Relaxed structures from a DFT study of interstitial As in PbZrO3 (Pbam)

They can include metastable forms and reference structures, such as a clean host or a free molecule. Learned potentials proposed many of the starting structures, and made any amorphous part.

A periodic cell (AsO48Pb16Zr16, charge -3), relaxed in r2SCAN with forces of up to 0.17 eV/Å left:
81
Lattice="-5.9157 0 8.2202 5.9157 0 8.2202 0 11.8259 0" pbc="T T T"
O -0.016 11.817 1.721
Zr 1.431 4.465 2.023
Zr -1.447 7.365 2.027
O 0.226 2.793 2.102
O -0.224 9.02 2.106
O -0.015 5.906 2.278
O -1.293 1.396 4.109
Pb 1.334 1.724 4.109
O 1.685 4.139 4.109
Pb -1.772 4.57 4.103
Pb 1.76 7.257 4.116
O -1.704 7.688 4.11
Pb -1.341 10.096 4.108
O 1.278 10.432 4.11
O -2.911 5.884 5.886
O -0.008 5.911 5.939
O 2.894 5.941 5.899
O 0.214 2.799 6.118
O -0.235 9.026 6.112
Zr -1.509 1.445 6.17
O -2.757 3.103 6.19
Zr 1.431 4.459 6.193
Zr -1.447 7.359 6.194
O 2.734 8.718 6.201
Zr 1.498 10.383 6.169
O -3.001 0.018 6.27
O 3.198 3.165 6.311
O -3.219 8.656 6.314
O 2.986 11.807 6.264
O -0.014 11.819 6.499
Pb -4.734 1.485 8.226
Pb 1.182 1.484 8.214
O -1.332 1.814 8.226
O 4.586 1.814 8.213
Pb -1.759 4.136 8.246
Pb 4.151 4.136 8.191
O -4.235 4.478 8.211
O 1.677 4.474 8.228
O -1.688 7.345 8.228
O 4.23 7.35 8.212
Pb -4.167 7.691 8.196
Pb 1.755 7.691 8.247
O -4.609 10.007 8.212
O 1.304 10.007 8.225
Pb -1.194 10.351 8.185
Pb 4.723 10.35 8.25
O -0.013 11.821 9.51
O -2.705 3.177 10.132
O 2.708 8.669 10.123
O 2.908 0.028 10.171
O 3.169 3.112 10.245
O -3.169 8.727 10.24
O -2.936 11.817 10.173
Zr 4.409 1.445 10.267
Zr 1.42 4.506 10.27
O -0.025 5.898 10.265
Zr -1.438 7.327 10.271
Zr -4.415 10.383 10.271
Zr -1.441 1.416 10.371
O 0.231 2.796 10.363
O -0.228 9.015 10.395
Zr 1.424 10.408 10.373
O -3.027 5.946 10.548
O 2.999 5.89 10.546
As -0.006 0.005 12.329
Pb 1.821 1.915 12.317
O -2.102 1.951 12.328
Pb -1.814 4.278 12.318
O 1.615 4.345 12.328
O -1.651 7.467 12.331
Pb 1.792 7.555 12.339
Pb -1.817 9.905 12.341
O 2.087 9.879 12.331
Zr -1.442 1.418 14.287
O 0.222 2.802 14.299
O -0.239 9.022 14.264
Zr 1.424 10.41 14.287
Zr 1.422 4.499 14.387
O 0 5.918 14.394
Zr -1.435 7.319 14.391
O -0.01 11.824 15.149

A periodic cell (AsO48Pb16Zr16, charge -1), relaxed in r2SCAN with forces of up to 0.18 eV/Å left:
81
Lattice="-5.9157 0 8.2202 5.9157 0 8.2202 0 11.8259 0" pbc="T T T"
O -0.223 9.009 1.723
O 0.133 2.886 1.826
Zr 1.413 4.497 2.034
Zr -1.445 7.416 2.039
O 0.009 5.974 2.188
Zr 1.434 10.348 2.168
O -0.029 0.041 2.424
O -1.704 1.748 4.108
Pb 0.876 1.804 4.104
O 1.631 4.277 4.109
Pb -1.843 4.466 4.092
Pb 1.763 7.341 4.115
O -1.678 7.827 4.109
O 0.879 9.634 4.103
Pb -1.332 10.393 4.109
As 2.961 11.824 4.137
O -2.953 5.914 5.732
O -0.029 0.04 5.797
O 2.966 5.912 5.941
O 0.022 5.984 6.034
Zr 1.428 10.343 6.048
Zr -1.561 1.483 6.22
Zr 1.415 4.493 6.182
Zr -1.446 7.41 6.179
Zr -4.356 10.361 6.223
O -2.949 11.824 6.244
O 2.962 0.005 6.277
O 3.154 3.084 6.309
O 2.752 8.748 6.301
O 0.132 2.886 6.393
O -2.784 3.099 6.477
O -3.147 8.728 6.462
O -0.227 9.012 6.484
Pb 4.179 4.364 8.129
Pb 1.731 7.474 8.137
O 4.766 1.17 8.169
Pb 1.244 1.473 8.155
O -4.139 4.791 8.218
O 1.78 4.789 8.219
O -1.784 7.053 8.216
O 4.134 7.054 8.219
Pb 4.669 10.37 8.155
O 1.15 10.667 8.166
O -1.152 1.167 8.27
Pb -4.667 1.483 8.284
Pb -1.738 4.362 8.309
Pb -4.184 7.48 8.301
Pb -1.251 10.371 8.284
O -4.763 10.665 8.269
O 0.214 2.837 9.943
O 3.14 3.108 9.973
O 2.773 8.732 9.972
O -0.139 8.957 10.044
O -2.766 3.079 10.127
O -3.161 8.751 10.131
O -2.957 0.002 10.172
O 2.958 0.004 10.191
Zr 4.356 1.48 10.213
Zr 1.557 10.358 10.212
Zr 1.44 4.429 10.257
Zr -1.419 7.348 10.253
Zr -1.438 1.492 10.39
O -0.01 5.87 10.399
O -2.954 5.913 10.495
O 0.034 11.806 10.639
O 2.956 5.921 10.702
Pb 1.329 1.448 12.327
O -0.882 2.203 12.327
O 1.674 4.014 12.327
Pb -1.766 4.506 12.327
Pb 1.836 7.377 12.332
O -1.632 7.561 12.327
Pb -0.872 10.028 12.327
O 1.698 10.1 12.328
O 0.034 11.805 14.02
Zr -1.43 1.499 14.27
O -0.005 5.874 14.253
Zr 1.445 4.429 14.396
Zr -1.415 7.346 14.401
O -0.141 8.961 14.607
O 0.215 2.839 14.716

A periodic cell (AsO48Pb16Zr16, charge +1), relaxed in r2SCAN with forces of up to 0.16 eV/Å left:
81
Lattice="-5.9157 0 8.2202 5.9157 0 8.2202 0 11.8259 0" pbc="T T T"
O 0.164 2.818 1.743
O -0.227 9.103 1.87
Zr -1.399 7.504 2.047
Zr -1.474 1.348 2.1
Zr 1.448 4.462 2.1
O 0.137 6.116 2.159
O 0.073 0.04 2.457
Pb 1.214 1.452 4.149
O 1.303 4.125 4.143
O -1.613 7.718 4.121
O 1.327 9.979 4.13
O -1.238 1.838 4.158
Pb 1.743 7.348 4.156
Pb -1.147 10.286 4.198
Pb -1.281 4.299 4.761
O 0.113 0.07 5.843
O 3.029 5.842 5.772
O -2.926 5.894 5.868
O -2.843 11.705 6.017
O 3.084 11.695 6.015
O 0.146 6.079 6.128
Zr -1.517 1.391 6.218
Zr 4.399 1.434 6.156
Zr 1.491 4.432 6.225
Zr -1.409 7.407 6.21
Zr 1.555 10.347 6.18
Zr -4.373 10.361 6.185
O 3.004 2.932 6.32
O -3.207 8.664 6.326
O -2.866 2.979 6.413
O 2.709 8.654 6.381
O -0.261 9.096 6.359
O 0.126 2.862 6.551
Pb 4.443 4.566 7.588
O 4.717 1.08 8.236
Pb 1.222 1.542 8.216
Pb -4.705 1.589 8.208
O -4.19 4.777 8.23
O 1.754 4.767 8.245
O -1.803 7.067 8.236
O 4.175 7.101 8.204
Pb -4.224 7.365 8.205
Pb 1.755 7.378 8.231
Pb 4.683 10.367 8.204
O -4.733 10.648 8.234
O 1.188 10.631 8.233
O -1.203 1.06 8.252
Pb -1.769 4.395 8.303
Pb -1.214 10.322 8.259
O 0.089 2.86 9.937
O -2.81 3.079 10.113
O -3.192 8.684 10.066
O 2.754 8.69 10.076
O -0.2 9.017 10.077
O 3.025 2.993 10.184
Zr -1.535 1.44 10.308
Zr 1.299 4.441 10.267
As 4.266 4.43 10.297
Zr -1.472 7.44 10.281
Zr -4.364 10.349 10.294
Zr 1.538 10.337 10.297
O -0.108 5.874 10.425
O 3.029 11.744 10.446
O -2.899 11.765 10.473
O 2.99 5.816 10.578
O 0.063 0.042 10.652
O -2.926 5.851 10.688
Pb -1.573 4.52 12.224
Pb 1.198 1.472 12.335
O -1.252 1.846 12.337
O 1.326 4.108 12.32
O -1.636 7.762 12.329
O 1.339 9.971 12.343
Pb -1.149 10.364 12.348
Pb 1.827 7.424 12.454
O 0.093 0.053 14.016
O 0.09 6.039 14.234
Zr 1.494 4.448 14.325
Zr -1.423 7.471 14.354
O -0.237 9.092 14.569
O 0.134 2.861 14.696

A periodic cell (AsO48Pb16Zr16, charge +3), relaxed in r2SCAN with forces of up to 0.19 eV/Å left:
81
Lattice="-5.9157 0 8.2202 5.9157 0 8.2202 0 11.8259 0" pbc="T T T"
O 0.189 2.837 1.804
O -0.201 9.12 1.868
Zr -1.378 7.547 2.032
Zr -1.445 1.325 2.083
Zr 1.476 4.494 2.065
O 0.1 6.081 2.138
O 0.101 0.039 2.434
Pb 1.784 7.522 4.011
O -1.267 1.784 4.113
O 1.609 4.18 4.116
O -1.666 7.743 4.097
O 1.361 9.979 4.114
Pb 1.197 1.537 4.153
Pb -1.122 10.336 4.179
Pb -1.413 4.324 4.848
O 0.119 0.083 5.835
O -2.882 5.866 5.857
O 3.123 5.798 5.982
O -0.01 5.914 6.012
O -2.825 11.708 6.004
O 3.073 11.756 6.027
Zr 4.421 1.438 6.144
Zr -1.519 1.39 6.174
Zr 1.496 4.472 6.221
Zr -1.415 7.451 6.178
Zr -4.367 10.389 6.168
Zr 1.574 10.374 6.165
O 0.089 2.941 6.294
O -2.791 3.063 6.282
O -3.201 8.66 6.292
O -0.207 9.077 6.34
O 3.098 3.019 6.368
O 2.737 8.686 6.361
Pb 4.436 4.586 7.541
O -1.147 1.121 8.216
O 4.777 1.085 8.225
Pb 1.22 1.525 8.191
Pb -4.715 1.629 8.209
O 1.689 4.734 8.242
O -4.119 4.75 8.22
O -1.783 7.143 8.209
O 4.165 7.192 8.225
Pb -4.209 7.407 8.203
Pb 1.776 7.409 8.212
Pb -1.198 10.345 8.223
Pb 4.716 10.369 8.177
O -4.702 10.668 8.217
O 1.197 10.684 8.219
Pb -1.759 4.509 8.354
O 0.175 2.802 10.002
O -2.762 3.097 10.113
O 2.699 8.64 10.112
O -3.223 8.663 10.132
O -0.219 9.079 10.08
O 3.114 3.071 10.172
Zr -1.515 1.463 10.282
As 4.282 4.427 10.305
Zr 1.265 4.46 10.269
O -0.053 5.939 10.342
Zr -1.434 7.451 10.262
Zr -4.341 10.397 10.261
Zr 1.541 10.356 10.268
O -2.841 11.755 10.434
O 3.01 11.781 10.398
O 3.083 5.741 10.488
O -2.882 5.867 10.544
O 0.08 0.044 10.653
Pb -1.773 4.432 12.211
Pb 1.205 1.5 12.263
O -1.26 1.849 12.33
O 1.384 4.145 12.311
O -1.654 7.722 12.326
O 1.363 9.97 12.325
Pb -1.144 10.398 12.278
Pb 1.841 7.565 12.387
O 0.126 0.102 14.019
Zr 1.479 4.487 14.308
O 0.003 5.946 14.43
Zr -1.427 7.508 14.359
O -0.187 9.084 14.563
O 0.079 2.979 14.759

A periodic cell (AsO48Pb16Zr16, charge +5), relaxed in r2SCAN with forces of up to 0.29 eV/Å left:
81
Lattice="-5.9157 0 8.2202 5.9157 0 8.2202 0 11.8259 0" pbc="T T T"
O 0.296 2.791 1.93
O -0.32 9.184 1.876
Zr 1.467 4.634 2.135
Zr -1.442 7.402 2.059
O 0.283 0.304 2.226
O 0.05 6.012 2.164
O -1.375 1.736 4.127
O 1.615 4.188 4.15
Pb -1.777 4.394 4.135
O -1.568 7.786 4.119
O 1.243 10.064 4.08
Pb 1.852 7.465 4.213
Pb -1.186 10.197 4.198
Pb 1.166 1.547 4.628
O -2.951 5.913 5.843
O 2.949 5.951 5.824
O -0.053 11.823 5.91
O 2.781 0.128 6.051
Zr 4.277 1.469 6.13
Zr -1.428 7.373 6.147
Zr -4.406 10.189 6.122
O -3.17 0.134 6.192
Zr -1.583 1.465 6.2
Zr -4.449 4.487 6.187
Zr 1.437 4.512 6.188
O -0.059 5.861 6.171
Zr 1.506 10.318 6.171
O 3.187 3.167 6.344
O 2.788 8.744 6.291
O 0.25 2.772 6.365
O -2.765 3.109 6.422
O -3.059 8.764 6.428
O -0.195 9.026 6.355
Pb -4.765 1.163 7.497
Pb -1.716 4.514 8.122
Pb 4.642 10.341 8.14
O -1.164 1.186 8.233
O 4.7 1.229 8.198
Pb 1.244 1.426 8.197
Pb 4.207 4.394 8.215
O 1.854 4.802 8.245
O -1.783 7.03 8.232
O 4.131 7.102 8.231
Pb -4.149 7.373 8.176
Pb 1.726 7.397 8.222
Pb -1.201 10.3 8.213
O -4.772 10.622 8.2
O 1.201 10.636 8.221
O -4.099 4.801 8.253
As -4.37 1.509 9.989
O -3.096 2.743 10.134
O 0.16 2.896 10.095
O 3.185 3.111 10.075
O 2.688 8.639 10.122
O -3.146 8.703 10.087
O -0.238 9.052 10.106
Zr -4.45 10.196 10.239
O -3.146 0.204 10.288
Zr -1.297 1.476 10.292
Zr 4.308 1.461 10.285
Zr 1.481 4.478 10.282
Zr -1.381 7.351 10.27
Zr 1.559 10.33 10.258
O 0.178 6.047 10.421
O 3.042 11.739 10.357
O -2.796 5.781 10.613
O -0.009 11.791 10.56
O 3.045 5.897 10.697
Pb 1.746 7.326 12.19
Pb -1.131 10.176 12.242
Pb 1.21 1.605 12.334
O -1.297 1.793 12.339
O 1.677 4.077 12.339
O -1.607 7.729 12.326
O 1.275 10.022 12.322
Pb -1.734 4.472 12.503
O -0.003 0.026 14.201
O -0.065 5.825 14.253
Zr -1.411 7.361 14.414
O 0.273 2.749 14.476
O -0.175 8.989 14.579

A periodic cell (AsO48Pb16Zr16, charge -2, atomic moments summing to 0.7 μB), relaxed in r2SCAN with forces of up to 0.22 eV/Å left:
81
Lattice="-5.9157 0 8.2202 5.9157 0 8.2202 0 11.8259 0" pbc="T T T"
O -0.182 8.987 1.785
O 0.124 2.897 1.856
Zr 1.413 4.491 2.033
Zr -1.428 7.423 2.033
Zr 1.49 10.397 2.144
O 0.003 5.96 2.205
O -0.022 0.034 2.405
As 2.959 0.005 4.11
O -1.705 1.731 4.108
Pb 0.893 1.802 4.109
O 1.66 4.252 4.11
Pb -1.839 4.491 4.107
Pb 1.756 7.37 4.116
O -1.672 7.815 4.109
O 0.963 9.677 4.106
Pb -1.251 10.342 4.113
O -2.955 5.917 5.726
O -0.022 0.034 5.814
O 2.961 5.916 5.935
O 0.007 5.964 6.018
Zr 1.491 10.396 6.072
Zr -1.553 1.487 6.208
Zr 1.415 4.489 6.185
Zr -1.43 7.423 6.185
Zr -4.365 10.359 6.207
O -2.952 0.002 6.278
O 2.774 8.761 6.335
O 0.124 2.898 6.36
O 3.131 3.069 6.354
O -0.188 8.993 6.426
O -2.791 3.1 6.475
O -3.132 8.738 6.477
O 2.965 0 6.645
Pb 4.178 4.336 8.135
Pb 1.74 7.493 8.136
O -1.112 1.187 8.24
O 4.806 1.187 8.198
Pb 1.287 1.419 8.176
O -4.15 4.797 8.216
O 1.767 4.804 8.221
O -1.771 7.042 8.216
O 4.145 7.049 8.22
Pb 4.627 10.421 8.176
O -4.807 10.651 8.239
O 1.111 10.651 8.196
Pb -4.628 1.424 8.264
Pb -1.744 4.347 8.303
Pb -4.181 7.503 8.302
Pb -1.291 10.427 8.259
O -2.963 0.01 9.791
O 0.182 2.85 10.007
O 3.125 3.098 9.956
O 2.784 8.736 9.967
O -2.782 3.07 10.091
O -3.138 8.766 10.091
O -0.127 8.943 10.079
O 2.955 0.007 10.161
Zr 4.362 1.482 10.229
Zr 1.549 10.354 10.228
Zr 1.427 4.418 10.251
Zr -1.417 7.352 10.251
Zr -1.493 1.444 10.367
O -0.005 5.88 10.419
O -2.954 5.914 10.502
O 0.022 11.807 10.626
O 2.956 5.92 10.711
Pb 1.248 1.497 12.325
O -0.966 2.166 12.33
O 1.669 4.026 12.328
Pb -1.758 4.479 12.325
Pb 1.837 7.353 12.329
O -1.66 7.583 12.327
Pb -0.895 10.036 12.327
O 1.7 10.109 12.329
O 0.023 11.809 14.03
O -0.002 5.884 14.232
Zr -1.491 1.445 14.292
Zr 1.426 4.418 14.404
Zr -1.414 7.351 14.405
O -0.128 8.946 14.58
O 0.175 2.858 14.655

A periodic cell (AsO48Pb16Zr16, atomic moments summing to 0.7 μB), relaxed in r2SCAN with forces of up to 0.20 eV/Å left:
81
Lattice="-5.9157 0 8.2202 5.9157 0 8.2202 0 11.8259 0" pbc="T T T"
O -0.225 9.005 1.706
O 0.177 2.845 1.878
Zr 1.424 4.502 2.032
Zr -1.451 7.41 2.04
Zr 1.417 10.328 2.149
O 0.007 5.966 2.181
O -0.037 0.015 2.431
As 2.957 0.006 4.133
O -1.545 1.795 4.108
Pb 0.859 1.826 4.103
O 1.609 4.221 4.107
Pb -1.829 4.474 4.097
Pb 1.746 7.343 4.114
O -1.668 7.804 4.108
O 0.88 9.636 4.105
Pb -1.313 10.394 4.108
O -2.952 5.914 5.747
O -0.032 0.015 5.79
O 2.965 5.912 5.906
O 0.019 5.976 6.039
Zr 1.412 10.321 6.068
Zr -1.554 1.475 6.227
Zr 1.425 4.497 6.181
Zr -1.451 7.406 6.177
Zr -4.363 10.368 6.228
O -2.95 11.825 6.183
O 2.967 11.823 6.232
O 0.172 2.848 6.342
O 3.167 3.088 6.314
O 2.737 8.739 6.309
O -3.154 8.735 6.447
O -2.779 3.091 6.46
O -0.231 9.008 6.506
Pb 1.255 1.489 8.149
Pb 4.181 4.375 8.149
Pb 4.655 10.354 8.149
O 4.769 1.168 8.178
O -4.127 4.789 8.221
O 1.79 4.785 8.214
O -1.794 7.059 8.221
O 4.122 7.057 8.215
Pb 1.73 7.462 8.155
O 1.146 10.668 8.176
O -1.149 1.168 8.261
Pb -4.654 1.491 8.289
Pb -1.735 4.374 8.284
Pb -4.187 7.468 8.286
Pb -1.262 10.356 8.288
O -4.769 10.668 8.259
O 0.221 2.837 9.925
O 3.146 3.102 9.987
O 2.768 8.741 9.986
O -2.746 3.094 10.121
O -3.172 8.749 10.125
O -0.177 8.995 10.098
O -2.964 0.012 10.215
Zr 4.36 1.474 10.206
Zr 1.551 10.366 10.207
O 2.957 0.006 10.253
Zr 1.446 4.433 10.26
Zr -1.428 7.343 10.253
Zr -1.421 1.514 10.371
O -0.014 5.873 10.395
O -2.959 5.921 10.531
O 0.035 0.002 10.649
O 2.956 5.92 10.688
Pb 1.31 1.445 12.326
O -0.883 2.204 12.327
O 1.665 4.035 12.328
Pb -1.747 4.504 12.325
Pb 1.826 7.369 12.332
O -1.609 7.62 12.328
Pb -0.858 10.009 12.328
O 1.544 10.041 12.328
O 0.041 0.005 14.008
Zr -1.414 1.519 14.289
O -0.006 5.879 14.258
Zr 1.45 4.433 14.395
Zr -1.426 7.342 14.403
O -0.181 8.999 14.556
O 0.218 2.842 14.733

A periodic cell (AsO48Pb16Zr16, charge +2, atomic moments summing to 0.7 μB), relaxed in r2SCAN with forces of up to 0.17 eV/Å left:
81
Lattice="-5.9157 0 8.2202 5.9157 0 8.2202 0 11.8259 0" pbc="T T T"
O 0.192 2.827 1.781
O -0.214 9.124 1.859
Zr -1.382 7.537 2.034
Zr -1.449 1.345 2.082
Zr 1.447 4.494 2.068
O 0.14 6.123 2.167
O 0.092 0.041 2.444
Pb 1.775 7.489 4.035
O -1.254 1.809 4.124
O 1.556 4.169 4.115
O -1.642 7.739 4.103
O 1.354 9.973 4.114
Pb 1.202 1.528 4.163
Pb -1.126 10.341 4.179
Pb -1.382 4.332 4.845
O 0.113 0.073 5.827
O 3.086 5.831 5.91
O -2.897 5.888 5.87
O -2.827 11.714 6.002
O 3.081 11.74 6.02
Zr 4.419 1.442 6.141
O 0.06 5.989 6.068
Zr -1.519 1.403 6.185
Zr 1.502 4.477 6.225
Zr -1.408 7.447 6.187
Zr -4.367 10.386 6.164
Zr 1.573 10.369 6.167
O -2.826 3.027 6.335
O 3.066 2.985 6.319
O -3.2 8.671 6.293
O -0.217 9.089 6.347
O 0.135 2.898 6.378
O 2.743 8.69 6.372
Pb 4.452 4.571 7.547
O -1.158 1.105 8.222
O 4.765 1.091 8.222
Pb -4.699 1.623 8.198
Pb 1.227 1.563 8.181
O 1.732 4.736 8.239
O -4.149 4.761 8.223
O -1.792 7.139 8.215
O 4.18 7.165 8.216
Pb -4.219 7.403 8.191
Pb 1.78 7.402 8.212
Pb -1.194 10.348 8.227
Pb 4.707 10.369 8.175
O -4.706 10.666 8.216
O 1.2 10.673 8.219
Pb -1.776 4.497 8.354
O 0.147 2.83 9.979
O -2.779 3.092 10.107
O -3.224 8.664 10.123
O 2.721 8.662 10.096
O -0.215 9.073 10.074
O 3.085 3.045 10.167
Zr -1.519 1.459 10.279
As 4.264 4.435 10.304
Zr 1.275 4.467 10.268
O -0.051 5.943 10.337
Zr -1.439 7.455 10.263
Zr -4.351 10.388 10.265
Zr 1.547 10.359 10.269
O -2.853 11.757 10.433
O 3.027 11.773 10.415
O 3.043 5.784 10.526
O 0.077 0.048 10.65
O -2.878 5.849 10.558
Pb -1.778 4.435 12.214
Pb 1.203 1.506 12.279
O -1.26 1.845 12.321
O 1.388 4.137 12.307
O -1.644 7.738 12.318
O 1.359 9.972 12.323
Pb -1.139 10.396 12.289
Pb 1.845 7.525 12.402
O 0.115 0.083 14.005
Zr 1.484 4.481 14.303
Zr -1.419 7.492 14.348
O 0.059 6.001 14.352
O -0.198 9.091 14.563
O 0.124 2.922 14.709

A periodic cell (AsO48Pb16Zr16, charge +4, atomic moments summing to 0.8 μB), relaxed in r2SCAN with forces of up to 0.33 eV/Å left:
81
Lattice="-5.9157 0 8.2202 5.9157 0 8.2202 0 11.8259 0" pbc="T T T"
O -0.302 9.158 1.903
O 0.243 2.801 1.988
Zr 1.464 4.606 2.122
Zr -1.435 7.402 2.054
O 0.038 5.988 2.186
O 0.225 0.257 2.32
Pb -1.761 4.406 4.05
O -1.464 1.773 4.116
O -1.603 7.757 4.128
O 1.259 9.995 4.106
O 1.663 4.206 4.151
Pb -1.172 10.231 4.205
Pb 1.82 7.448 4.259
Pb 1.339 1.588 4.662
O 0.04 0.046 5.861
O 3.065 5.864 5.864
O 2.878 0.043 6.009
O -2.739 5.705 5.967
Zr -1.524 1.44 6.137
O 0.137 6.07 6.112
Zr -4.392 10.216 6.148
O -2.949 11.743 6.125
Zr 4.339 1.466 6.174
Zr 1.433 4.527 6.19
Zr -1.426 7.386 6.156
Zr 1.518 10.326 6.184
O 0.181 2.838 6.327
O 2.709 8.671 6.298
O -0.274 9.104 6.349
O 3.064 3.057 6.351
O -3.185 8.625 6.367
O -2.921 2.932 6.468
Pb -4.526 1.35 7.339
Pb -1.807 4.538 8.038
O -1.154 1.155 8.235
O 4.653 1.207 8.221
Pb 1.225 1.46 8.229
Pb 4.179 4.362 8.194
O 1.814 4.796 8.241
O -1.778 7.062 8.234
O 4.142 7.134 8.235
Pb -4.185 7.386 8.196
Pb 1.711 7.383 8.229
Pb -1.238 10.329 8.222
Pb 4.706 10.394 8.179
O -4.74 10.555 8.215
O 1.18 10.646 8.224
O -4.135 4.789 8.252
As -4.439 1.472 9.942
O 3.16 3.116 10.049
O 0.177 2.859 10.116
O -3.147 8.687 10.102
O -0.238 9.051 10.104
O -3.114 2.744 10.161
O 2.69 8.649 10.155
Zr -1.365 1.471 10.293
Zr 4.288 1.459 10.287
Zr 1.455 4.493 10.284
Zr -1.397 7.358 10.281
Zr -4.424 10.198 10.265
Zr 1.526 10.321 10.26
O -3.134 0.153 10.359
O 0.165 6.052 10.427
O 2.951 11.791 10.399
O -2.788 5.759 10.587
O 3.048 5.887 10.649
O 0.005 11.82 10.603
Pb 1.189 1.531 12.213
Pb 1.744 7.42 12.17
O -1.323 1.791 12.332
O 1.698 4.12 12.334
O -1.608 7.725 12.338
O 1.266 9.978 12.328
Pb -1.16 10.19 12.31
Pb -1.76 4.434 12.463
O 0.079 0.083 14.121
O 0.11 6.025 14.273
Zr 1.429 4.501 14.36
Zr -1.404 7.386 14.417
O 0.079 2.943 14.532
O -0.268 9.093 14.548

A periodic cell (AsO48Pb16Zr16, charge -5), relaxed in r2SCAN:
81
Lattice="-5.9157 0 8.2202 5.9157 0 8.2202 0 11.8259 0" pbc="T T T"
As -0.006 0.025 0.041
O -0.143 8.963 1.712
O 0.102 5.925 1.976
Zr -1.374 7.279 2.09
O -0.102 3.02 2.413
O 0.004 11.822 2.828
Pb -1.564 4.085 4.005
O 1.631 4.364 4.074
O -1.299 7.576 4.085
Pb 1.735 7.627 4.086
O 1.332 9.97 4.106
O -1.406 1.68 4.216
Pb 1.044 1.474 4.261
Pb -1.3 10.431 4.275
O -2.957 5.992 5.793
O -2.813 11.602 5.848
O 0.016 0.006 5.918
O -2.819 3.185 5.936
O -3.182 8.692 5.98
O 3.187 3.151 6.072
Zr 1.419 4.454 6.094
O 2.938 5.928 6.131
Zr -1.443 7.373 6.118
O 3.035 11.801 6.059
O 2.755 8.717 6.15
Zr 1.518 10.368 6.163
Zr -1.723 1.476 6.278
O 0.117 2.845 6.325
O 0.039 5.957 6.336
Zr -4.476 10.428 6.302
O -0.218 9.053 6.36
Pb 4.205 4.208 8.049
O -4.032 4.819 8.145
Pb 1.239 1.578 8.152
Pb -4.183 1.985 8.186
O 1.794 4.476 8.2
O -1.811 7.332 8.192
O 4.154 7.3 8.234
Pb 4.176 9.85 8.24
O -3.774 9.924 8.226
Pb -1.297 10.265 8.204
O 1.346 10.574 8.245
O -1.128 1.122 8.259
O 3.865 1.971 8.274
Pb 1.739 7.088 8.273
Pb -4.222 7.568 8.275
Pb -1.655 4.692 8.464
O 0.208 2.787 10.023
O 0.007 5.924 9.992
O -0.197 9.016 10.07
Zr 4.469 1.392 10.22
Zr -4.487 4.347 10.169
Zr -4.489 10.413 10.2
Zr -1.503 1.434 10.302
O -2.655 3.14 10.257
Zr 1.477 4.417 10.325
O -2.827 5.817 10.332
Zr -1.456 7.387 10.305
O 2.82 8.743 10.323
Zr 1.528 10.322 10.308
O 2.923 5.95 10.379
O -3.203 8.629 10.401
O -2.963 11.824 10.398
O 2.951 0.002 10.499
O 3.063 3.082 10.549
O 0.021 11.823 10.649
Pb 1.242 1.515 12.229
O -1.276 1.858 12.34
O 1.137 4.343 12.303
O -1.473 7.515 12.336
O 1.221 9.948 12.349
Pb -1.151 10.374 12.332
Pb -1.769 4.24 12.351
Pb 1.738 7.572 12.426
O 0.054 0.04 13.653
Zr 1.499 4.555 14.316
O 0.031 5.984 14.42
Zr -1.442 7.323 14.378
Zr -1.401 1.425 14.491
O -0.205 9.019 14.614
O 0.163 2.912 14.664

A periodic cell (AsO48Pb16Zr16, charge +5), relaxed in r2SCAN with forces of up to 0.35 eV/Å left:
81
Lattice="-5.9157 0 8.2202 5.9157 0 8.2202 0 11.8259 0" pbc="T T T"
O -0.162 3.187 1.871
O -0.185 9.034 1.855
O -0.2 5.715 2.016
Zr -1.5 1.289 2.109
O 0.181 0.174 2.35
Pb 1.806 7.587 4.039
O -1.323 1.733 4.127
O 1.642 4.127 4.094
O -1.724 7.688 4.075
O 1.347 10.018 4.095
Pb 1.208 1.44 4.237
Pb -1.159 10.302 4.264
Pb -1.774 4.328 4.587
O 0.075 0.029 5.819
O 3.073 5.784 5.926
O -2.955 5.883 5.908
O -0.09 5.878 6.022
O 3.004 11.786 6.04
Zr 4.392 1.422 6.139
Zr 1.329 4.44 6.132
Zr -4.391 10.367 6.137
O -2.821 11.674 6.105
Zr -1.533 1.399 6.17
Zr -1.449 7.413 6.159
Zr 1.545 10.359 6.181
O 0.136 2.817 6.345
O -2.811 3.067 6.32
O 3.094 3.05 6.31
O 2.681 8.647 6.293
O -3.226 8.66 6.324
O -0.258 9.072 6.254
Pb 4.252 4.623 7.36
Pb -4.765 1.366 8.034
Pb 1.697 7.329 8.146
O -1.137 1.106 8.224
O 4.736 1.092 8.24
Pb 1.229 1.521 8.169
Pb -1.729 4.479 8.164
O -4.095 4.749 8.218
O 1.71 4.723 8.191
O -1.769 7.118 8.21
O 4.088 7.165 8.193
Pb -4.18 7.421 8.203
Pb -1.268 10.349 8.196
Pb 4.689 10.358 8.192
O 1.168 10.61 8.215
O -4.742 10.694 8.22
As 4.482 4.424 9.885
O 0.229 2.791 10.053
O -2.779 3.044 10.102
O 3.248 3.13 10.107
O 2.631 8.559 10.115
O -3.199 8.691 10.108
Zr -1.419 7.403 10.247
Zr 4.424 7.548 10.229
O -0.29 9.106 10.158
Zr -1.495 1.424 10.258
Zr -4.28 4.437 10.269
Zr 1.341 4.449 10.253
Zr 1.51 10.327 10.252
Zr -4.36 10.384 10.262
O 3.243 5.604 10.433
O 0.043 5.971 10.362
O -2.783 11.681 10.413
O 2.977 11.754 10.385
O 0.09 0.027 10.65
O -2.96 5.931 10.565
Pb -1.248 10.334 12.107
Pb 1.201 1.478 12.234
Pb -1.764 4.335 12.219
O -1.264 1.807 12.325
O 1.584 4.183 12.329
O -1.693 7.737 12.317
O 1.357 9.995 12.333
Pb 1.766 7.56 12.42
O 0.23 0.256 14.176
Zr 1.397 4.474 14.38
O -0.097 5.925 14.425
Zr -1.45 7.553 14.356
O -0.212 9.105 14.588
O -0.069 3.072 14.746
